DFT-PBEsol run on Ti2Pd2GaSb (I-42d), (110) surface plane, 4.3 Å film finished: WF = 4.18 eV
DFT (r2SCAN) run on CaMnGe2O7 (C2), vanadium atom occupying a Ge lattice site, 1 in 6 finished: net spin magnetic moment per cell = 10 μB, maximum local spin moment = 3.386 μB
DFT (r2SCAN) run on La3Co3Sb (P63/m), (0001) surface plane, 8.5 Å film (remark: doubtful) finished: WF = 2.66 eV
hybrid DFT (HSE06) run on Sc3Au2Zn4 (C2/m) finished: calculated band gap = 0.00 eV
HSE12 run on Hf2ZrNi (P4/mmm), (110) surface plane, 8.9 Å film finished: WF = 3.63 eV
PBEsol+DMFT run on B2 MnPd, Ag_{Mn}, 12.5% Ag (remark: not the ground state) finished: largest screened d-shell local moment in the paramagnetic phase = 4.020 μB, maximum equal-time d-shell moment = 4.092 μB
HISS run on PbO (P212121), (100) surface plane, 7.9 Å film (remark: doubtful: it includes the strain energy of another functional's geometry) finished: surface energy per unit area = 0.23 J/m²
DFT (r2SCAN) run on B5As3Sb2 (C2), (100) surface plane, 15.7 Å film finished: CBM depth below vacuum = 4.99 eV
hybrid DFT (HSE06) run on Ru3Ir2NiAl2, (110) film, about 8 Å thick (on the ordered crystal's own axes), with Ga for the outermost Al finished: WF = 5.08 eV
DFT (r2SCAN) run on Pd3NiSe4 (P42/m), neutral V_{Se}, 32-atom cell, from the pure elements finished: energy of formation = 3.14 eV
WC run on CaZnSe2 (Cmmm) finished: ΔHf = -1.14 eV per atom
hybrid DFT (HSE06) run on Zr3Ge (I-4) finished: DOS near EF (about ±0.4 eV) = 0.747 states/eV per atom
PET-OMat-S (machine-learned potential) run on Zr3Cr2N5 (C2/m), (100) surface, 8.8 Å film finished: surface energy per unit area = 1.81 J/m²
HISS run on Zn3Ta2O8 (C2/c), S_{O} (site 4 of 4), 1 in 16 finished: calculated widest band gap in the vicinity of the Fermi level = 4.768 eV, calculated energy gap between occupied and unoccupied states = 4.768 eV [observed: undoped Zn3Ta2O8 (C2/c): band gap = 4.5 eV (powder, UV-Vis diffuse reflectance)]
hybrid DFT (HSE06) run on Rb2Cd2SSe2 (C2/m), (110) surface plane, 4.1 Å film finished: calculated Eg (direct) = 2.960 eV
PET-OMAD-S+D3(BJ) (machine-learned potential) run on SiBiTe3 (R-3) finished: Voigt–Reuss–Hill shear modulus = 18.00 GPa, VRH Young's modulus = 46.15 GPa, C11 = 61.94 GPa, C12 = 19.21 GPa, C13 = 26.23 GPa, C33 = 50.79 GPa
WC run on YAuSi (P63mc), neutral Si vacancy, 24-atom cell, from the pure elements (remark: doubtful: it includes the strain energy of another functional's geometry) finished: energy of formation = 2.13 eV
GAM run on LaRhIn2 (Cmcm) finished: DOS near EF (about ±0.4 eV) = 0.522 states/eV per atom
MACE-MPA-0 (machine-learned potential) run on YTaN2O (Pnma), (100) surface plane, 8.5 Å film finished: surface energy per unit area = 1.41 J/m²
WC run on MgScHf (P4/nmm), (100) surface, 6.3 Å film finished: WF = 2.81 eV
DFT (r2SCAN) run on TiCuAl6 (Cmmm), neutral Cu_{Ti}, 32-atom cell finished: mean radial shift ⟨Δr⟩ of the defect's first neighbours (negative if inward) = -0.014 Å, maximum host-atom displacement Δr_max = 0.036 Å
r2SCAN+rVV10 run on Se2S (P21), Sb substituting for Se (site 2 of 2), 1 in 24 finished: net spin magnetic moment per cell = 1 μB, maximum local spin moment = 0.288 μB
DFT (r2SCAN) run on Ag3AuHg4S4 (P-1) finished: average volume per atom = 24.3 Å³/atom
PET-OMat-S+D3(BJ) (machine-learned potential) run on ordered Al1.5Ga0.5Se2Te0.5S0.5 (Pm) finished: Voigt–Reuss–Hill shear modulus = 19.17 GPa, VRH Young's modulus = 46.64 GPa, frequency of the highest optical mode at Γ in the computed cell = 466.9 cm^-1, Ga4Se4TeS–Al4Se4TeS mixing energy (Pmm2 endmembers as reference) = 0.670 meV per atom, Poisson's ratio νH in the Hill approximation = 0.217, longitudinal wave speed cL in a polycrystal = 3.720 km s⁻¹